DFT results

formula	space group	case	expt.	method	remark	result
K2CaCl4	C2/m	-	-	DFT (r2SCAN)	without LO-TO splitting	top optical phonon 252 cm⁻¹
elemental potassium (K)	Im-3m	-	volume 72.23 Å³/atom (78 K, diffraction)	DFT (r2SCAN)	-	volume 76.4 Å³ per atom
CuRuScMg	F-43m	-	-	HSE12s	-	density of states within about 0.2 eV of the Fermi level 0.242 states/eV per atom; mean Fermi velocity 5.796 10⁵ m/s
Al2PSb	P3m1	+3% equibiaxial strain in (0001), other strain components zero	-	DFT-PBEsol	doubtful: the gap is so narrow that the bands may be crossed or inverted	calculated band gap 0.08 eV
Rb2MnI4	I4/mmm	-	-	PBEsol+SOC	-	calculated band gap 1.74 eV
POFCl2	P2_1/c	2 GPa	-	GW (G₀W₀@HSE06)	-	calculated smallest direct gap 9.363 eV
Cu4YMg	F-43m	-	-	DFT (r2SCAN)	-	lowest optical phonon at the zone centre (negative if imaginary) 127.1 cm⁻¹
PbSn4GeSi2	Cm	(001) biaxial strain, ε = -1.5%	-	hybrid DFT (HSE06)	-	volume 29.2 Å³ per atom
CaSbO2Cl	P2_1/m	-	-	r²SCAN+D3(BJ)	-	energy of formation -2.33 eV per atom
TaAg3Se2Te2	Cmm2	-	-	DFT (r2SCAN)	without LO-TO splitting	top optical phonon 255 cm⁻¹
Mg3La	Fm-3m	-	volume 26.16 Å³/atom (diffraction)	optB88-vdW	-	volume 26.1 Å³ per atom
delafossite silver indium oxide	-	uniaxial strain ε = -2.4% along [1-100]	-	DFT (LDA)	-	lowest optical phonon at the zone centre (negative if imaginary) 76.84 cm⁻¹
In3AlBa2O8	P3	-	-	DFT-PBEsol	-	hole mass (harmonic mean over directions) 0.894 m_e; highest zone-centre vibration of the computed cell 894.0 cm⁻¹
InRb2CsBr3Cl	Pm	-	-	DFT (LDA)	-	calculated band gap 3.09 eV
NaO2Cl	C2/c	uniaxial strain ε = +0.5% along [001]	-	DFT (r2SCAN)	-	calculated band gap 2.95 eV
Cd5MgS4Te2	P1	-	-	hybrid DFT (HSE06)	-	density 4.799 g/cm³; mean distance to the nearest neighbour 2.566 Å; lattice constant a 7.417 Å; lattice constant b 7.417 Å; lattice constant c 7.438 Å; mean distance from the Mg site to its 4 nearest neighbours 2.559 Å
YGaH6	R-3m	-	-	HISS	-	density of states within about 0.2 eV of the Fermi level 0.029 states/eV per atom
AgAuCaGe2	F222	-	-	hybrid DFT (HSE06)	-	volume 20.5 Å³ per atom
MgCsSbBr6	P312	6 GPa	-	r²SCAN+D3(BJ)	-	lowest optical phonon at the zone centre (negative if imaginary) -48.91 cm⁻¹; mean electronic relative permittivity 4.070; long-wavelength refractive index (mean over directions) 2.017; birefringence (extraordinary less ordinary index) -0.068
MoSbBi	I4/mmm	(001) biaxial strain, ε = +0.5%	-	rVV10	-	density of states within about 0.2 eV of the Fermi level 0.583 states/eV per atom; energy relative to the unstrained cell 0.448 meV/atom; mean in-plane stress, positive in tension 0.474 GPa
Li2BaTiO4	I-42m	+1.5% uniaxial strain along [001]	-	HSE06+BSE	-	binding energy of the lowest direct exciton 1.584 eV; energy of the lowest bright exciton 4.903 eV; refractive index at 589 nm with excitons 2.019
CaYZn2Ga4	Amm2	-	-	DFT-PBEsol	-	volume 18.5 Å³ per atom
Ba4SbCl5	Immm	-	-	DFT (r2SCAN)	-	volume 38.3 Å³ per atom
Zn3Cd3S2Se4	P3m1	under uniaxial strain of +1.6% in the [1-100] direction, other dimensions fixed	-	hybrid DFT (HSE06)	without LO-TO splitting	top optical phonon 315 cm⁻¹